Computed values

Experiment gives La2MoO6 (I-42m) a band gap of 3.65 eV (powder, absorption edge from reflection spectrum). When La2MoO6 (I-42m) is calculated with HSE06 hybrid DFT, the theoretical Eg (direct) is 5.31 eV, the theoretical electronic band gap Eg with SOC included is 5.17 eV, the crystal density is 5.26 g/cm^3 and the signed distance to the hull of all other phases (positive above) is 63 meV/atom. When Y2Ti2O7 (Fd-3m) is measured, the density is 5030 kg/m³, or 5.03 g/cm³. We ran HSE06 hybrid DFT on pyrochlore Y2Ti2O7 and found that its theoretical Eg (direct) is 4.56 eV, its crystal density is 5.02 g/cm^3 and its signed distance to the hull of all other phases (positive above) is -5 meV/atom.